Calculated properties

Measurements on HgTe (F-43m) at ambient pressure find a volume of 33.85 Å³/atom (diffraction). With GGA-PBEsol, we obtain for cubic HgTe [F4̄3m, cubic] (external pressure of 2 GPa) an atomic volume of 33.2 A^3/atom.
With SCAN0, we obtain for AlAsGaP [R3m, rhombohedral] (under uniaxial strain of -2% in the [0001] direction) an atomic volume of 20.9 A^3/atom.